Computed values

PBEsol run on ZrSnSe2Te2, sheet, +1.2% uniaxial strain along a shortest lattice vector finished: lattice constant a = 3.850 Å, lattice constant b = 6.923 Å, mean distance to the nearest neighbour = 2.778 Å, height between the outermost atoms = 3.663 Å, shortest distance from Sn to its first shell of neighbours = 2.799 Å, longest distance from Sn to its first shell of neighbours = 2.908 Å
PET-OMat-S (machine-learned potential) run on VTa3P4 (Pmm2, #25) finished: volume = 15.3 Å³ per atom
HSE06 run on Li2HfMoO6 (R3, #146), under biaxial strain of +1.6% in the (0001) plane finished: calculated smallest direct gap = 4.622 eV
HSE06@PBE run on Sr3Hf2SnO9 (P-3m1, #164) finished: calculated smallest direct gap = 6.334 eV
GLLB-SC run on InGaAl2P4 (Pm, #6) finished: mean electron effective mass = 0.29 electron masses
PET-OMat-S (machine-learned potential) run on Ba3Sr3Mn2N6 (P-6), +3% biaxial strain in the (0001) plane finished: energy relative to the unstrained cell = 2.517 meV/atom, mean in-plane stress, positive in tension = 0.363 GPa
rVV10 run on TiCrI6 (R3, #146) finished: lattice constant a = 6.997 Å, lattice constant c = 19.75 Å, density = 5.125 g/cm³, mean distance to the nearest neighbour = 2.781 Å
PBEsol run on MgZn2SSe2 (P3m1, #156) finished: lowest optical phonon at the zone centre (negative if imaginary) = 46.55 cm⁻¹, mean electronic relative permittivity = 6.130, long-wavelength refractive index (mean over directions) = 2.476, birefringence (extraordinary less ordinary index) = -0.084
PBE run on Ni4AuCuSn2 (R-3m, #166), -3.6% biaxial strain parallel to (10-10), zero out-of-plane strain finished: mean distance to the nearest neighbour = 2.497 Å, shortest distance from Au to its first shell of neighbours = 2.602 Å, longest distance from Au to its first shell of neighbours = 3.037 Å
PBE0@PBE run on BaSrZr2O6 (Amm2), -0.75% uniaxial strain along [010] finished: calculated band gap = 5.82 eV
rVV10 run on WZrS2Te2 (P-6m2, #187), under biaxial strain of +1.5% in the (0001) plane finished: density of states within about 0.2 eV of the Fermi level = 0.566 states/eV per atom
LDA run on Hf2TiSe4Te2 (P3m1, #156), at the lattice parameters of Hf2ZrSe4Te2 finished: density of states within about 0.2 eV of the Fermi level = 0.337 states/eV per atom
PBEsol run on BaSr2Ti3O9 (P-3m1, #164) (remark: without LO-TO splitting) finished: highest zone-center phonon frequency = 796 cm⁻¹
PET-OMat-S (machine-learned potential) run on RbAgCl2 (P-3m1) finished: volume = 28.5 Å³ per atom
vdW-DF-cx run on Be5Zn (P6/mmm, #191) (remark: doubtful: the result may have an error that comes from the set-up or the analysis) finished: elastic constant C44 = 209.9 GPa, Poisson's ratio (Hill average) = 0.181, longitudinal speed of sound in a polycrystal = 10.67 km/s, transverse speed of sound in a polycrystal = 6.662 km/s, elastic Debye temperature = 1039 K
PBEsol run on Ca2TiSnO6 (Fm-3m, #225) finished: volume = 12.2 Å³ per atom
PBE+U run on EuCo2Al9 (P6/mmm) finished: volume = 17.5 Å³ per atom [observed: volume = 17.40 Å³/atom (293 K, diffraction)]
PBE run on LiAg3I4 (C2/m, #12) finished: lowest optical phonon at the zone centre (negative if imaginary) = 28.11 cm⁻¹
PW91 run on MoFeIr2B2 (Pmn21), +2% biaxial strain in the (010) plane finished: net magnetic moment = 0.38 μB per atom
PBEsol run on FeCo2Pt (C2/m, #12) finished: net magnetic moment = 1.64 μB per atom
PBEsol run on SrFeCO2 (P4/mmm, #123), +2.4% biaxial strain parallel to (100), zero out-of-plane strain finished: net magnetic moment = 0.34 μB per atom
PBE run on MnFeCo6 (P4/mmm, #123) finished: density of states within about 0.2 eV of the Fermi level = 1.415 states/eV per atom, spin polarisation near the Fermi level = -21.76 %, largest spin moment on one atom = 2.539 μB
r2SCAN run on Ta3VO10 (Pm, #6), external pressure of 5 GPa finished: mean electron effective mass = 2.23 electron masses
MACE-MPA-0 (machine-learned potential) run on MnHgSSe (P3m1) (remark: without LO-TO splitting) finished: highest zone-center phonon frequency = 259 cm⁻¹
SevenNet-0 (machine-learned potential) run on Na2CuGe2O6 (P21/c, #14) finished: bulk modulus = 36 GPa
PBE run on AgCu5Sn2 (Amm2, #38) finished: density of states within about 0.2 eV of the Fermi level = 0.270 states/eV per atom
PBE run on C15 MgZn2, relaxed from Fd-3m (remark: doubtful: it includes the strain energy of another functional's geometry) finished: energy relative to the P63/mmc structure = 0.06 meV/atom
PBE run on Ta3SbO10 (Pmm2, #25) finished: hole mass (harmonic mean over directions) = 2.111 m_e
LDA run on SnSi3CGe3 (Pmm2, #25) (remark: doubtful: the gap is so narrow that the bands may be crossed or inverted) finished: calculated smallest direct gap = 0.134 eV
PBE+D3(BJ) run on K2FCl (P4/mmm) finished: mean electron effective mass = 0.50 electron masses
LDA run on TaNbN2 (C2), -3.6% uniaxial strain along [100], other dimensions held (remark: doubtful: the gap is so narrow that the bands may be inverted) finished: hole mass (harmonic mean over directions) = 0.738 m_e
GFN1-xTB (tight binding) run on TiSSe, sheet, +3% in-plane biaxial strain finished: energy relative to the unstrained cell = 9.035 meV/atom, mean in-plane stress, positive in tension = 1.326 N/m